1. InGa$_2$As$_2$Sb [No. 8]: DFT-PBE volume per atom 27.7 Å3/atom
2. WSbCl [No. 187], at 1 GPa: rev-vdW-DF2 volume per atom 20.4 Å3/atom
3. NbMnS$_4$ [No. 38]: rev-vdW-DF2 volume per atom 18.0 Å3/atom
4. PtHfS$_4$ [No. 10]: PBE+D3(BJ) volume per atom 19.8 Å3/atom
5. Ti4MoN3 [P63/mmc]: PET-OMat-S (machine-learned potential) volume per atom 11.4 Å3/atom
6. GeSn$_7$ [No. 215], -0.8% uniaxial strain along [110]: GFN1-xTB (tight binding) volume per atom 32.6 Å3/atom
7. GaScN$_2$ [No. 123], at 6 GPa: DFT-PBEsol volume per atom 10.2 Å3/atom
8. Si$_2$GeSn [No. 51], -0.8% uniaxial strain along [100]: DFT (LDA) volume per atom 23.3 Å3/atom
9. HfZrTi4N6 [C2/m]: PW91 volume per atom 10.5 Å3/atom
10. SnMo$_3$S$_4$Se$_4$ [No. 25], -1.5% biaxial strain in the (010) plane: GFN1-xTB (tight binding) (remark: doubtful: it relaxed to a cell whose proportions differ from the given one's by over 8%) volume per atom 18.7 Å3/atom
11. NbO2 [C2/m]: WC volume per atom 13.4 Å3/atom [experiment: NbO2 (I41/a): volume = 11.68 Å³/atom (diffraction)]
12. Ni$_3$Tb$_2$Si$_5$ [No. 72]: DFT-PBE volume per atom 15.1 Å3/atom
13. Ga$_2$TeSe [No. 187], at 1 GPa: PBE+D3(BJ) volume per atom 26.2 Å3/atom
14. CoCdLiF$_6$ [No. 163], no spin: DFT-PBE volume per atom 11.9 Å3/atom
15. TiSiN$_2$O [No. 8]: DFT-PBE volume per atom 13.3 Å3/atom
16. ReSSe [No. 2], -2% biaxial strain in the (001) plane: PBE+D3(BJ) volume per atom 18.6 Å3/atom